DFT results

## Sr<sub>4</sub>SbBiO (#107)
HSE06 hybrid DFT results
remark: without LO-TO splitting
ω<sub>max</sub>(Γ): 275 1/cm

## Cu2CoSiSe4 (I-42m)
SCAN+rVV10 results
highest spin moment of any atom: 2.256 μ_B

## Hf<sub>2</sub>VSSe<sub>5</sub> (#156)
rVV10 results
E<sub>f</sub>: -1.10 eV/atom

## NaAlH4 (Cmcm), on the lattice of NaGaH4
DFT (PBEsol) results
remark: without LO-TO splitting
ω<sub>max</sub>(Γ): 1797 1/cm
experiment: unstrained NaAlH4 (I41/a): highest zone-centre phonon = 1762 cm⁻¹ (Raman)

## AlIn2B2As5 (Cm)
r2SCAN meta-GGA results
directional harmonic mean hole mass ⟨1/m<sub>h</sub>*⟩⁻¹: 0.125 m_e
largest normal-mode wavenumber at the simulation cell's Brillouin-zone center: 592.1 1/cm
energy relative to the composition-weighted average of Al<sub>3</sub>B<sub>2</sub>As<sub>5</sub> and In<sub>3</sub>B<sub>2</sub>As<sub>5</sub> in their Imm2 forms: 1.474 meV atom⁻¹

## Mo<sub>2</sub>S<sub>2</sub>SeTe (#8), +2% biaxial strain in the (100) plane, other dimensions held
r²SCAN+D3(BJ) results
average distance from each atom to its closest neighbor: 2.494 angstrom
shortest S–X distance (X in the first shell): 2.427 angstrom
maximum first-shell bond length around sulfur: 2.438 angstrom

## Pt<sub>2</sub>CuLi (#47)
r2SCAN meta-GGA results
calculated bandgap: 0.00 eV

## Au<sub>2</sub>MnZrSe<sub>4</sub> (#42)
PET-OMat-S+D3(BJ) (machine-learned potential) results
largest normal-mode wavenumber at the simulation cell's Brillouin-zone center: 256.5 1/cm

## W<sub>2</sub>SnP (#99)
HSEsol results
V/N: 16.0 Å^3/atom

## NaBeAs (#129)
LDA+SOC results
directional harmonic mean hole mass ⟨1/m<sub>h</sub>*⟩⁻¹: 0.250 m_e

## CdHgZn6Se8 (P3m1)
DFT (PBEsol) results
remark: doubtful: the gap is so narrow that the bands may be inverted
directional harmonic mean hole mass ⟨1/m<sub>h</sub>*⟩⁻¹: 0.176 m_e

## Cs<sub>2</sub>LaBiTe<sub>4</sub> (#10)
HISS results
calculated bandgap: 2.22 eV

## FeRh<sub>4</sub>Ge<sub>3</sub> (#123)
PET-OMat-S (machine-learned potential) results
lowest ω<sub>opt</sub>(Γ) (< 0 if imaginary): 29.88 1/cm

## α-WP<sub>2</sub>, +3% biaxial strain in the (100) plane, other dimensions held
HSE06 hybrid DFT results
electronic DOS in a window of about ±0.2 eV centered on the Fermi energy: 0.172 states/eV per atom
E(ε) − E(0): 37.34 meV atom⁻¹
average in-plane normal stress (+ tensile, − compressive): 12.86 GPa

## Sr<sub>4</sub>PtAu (#2)
DFT (PBEsol) results
cell length a: 4.392 angstrom
unit-cell parameter b: 7.650 angstrom
c: 8.229 angstrom
ρ: 5.268 g cm⁻³
average distance from each atom to its closest neighbor: 2.976 angstrom
average nearest-neighbor distance around Au (CN = 6): 3.071 angstrom

## ordered Cd<sub>0.875</sub>Hg<sub>0.125</sub>Te (#156)
Stillinger-Weber (force field) results
lowest ω<sub>opt</sub>(Γ) (< 0 if imaginary): 18.20 1/cm

## D022 TaNi<sub>3</sub>
DFT (PBEsol) results
remark: without LO-TO splitting
ω<sub>max</sub>(Γ): 254 1/cm

## BeZn<sub>3</sub>Te<sub>4</sub> (#115), +2.4% biaxial strain in the (100) plane
DFT-LDA results
E(ε) − E(0): 9.853 meV atom⁻¹
average in-plane normal stress (+ tensile, − compressive): 2.574 GPa

## V<sub>5</sub>RuGa<sub>2</sub> (#115)
optB86b-vdW results
E<sub>f</sub>: -0.32 eV/atom

## BaSrMg2SeS3 (Pmm2)
DFT-LDA results
E<sub>f</sub>: -1.82 eV/atom

## BeCd3S2Se2 (R3m)
evGW0@r²SCAN results
calculated E<sub>g</sub>^dir: 2.006 eV

## VWCN (#31), on the lattice of NbWCN
DFT (PBEsol) results
calculated bandgap: 0.00 eV

## SrRuP (#129), -1.6% biaxial strain in the (001) plane
PBEsol+DMFT results
largest persistent d-electron local moment in the paramagnet: 0.026 μ_B
largest instantaneous d-shell magnetic moment: 1.419 μ_B
ratio of the quasiparticle effective mass to the band mass: 1.060

## Mo<sub>2</sub>O<sub>3</sub> (#167), +1.5% uniaxial strain along [11-20]
HSE12s results
calculated bandgap: 0.00 eV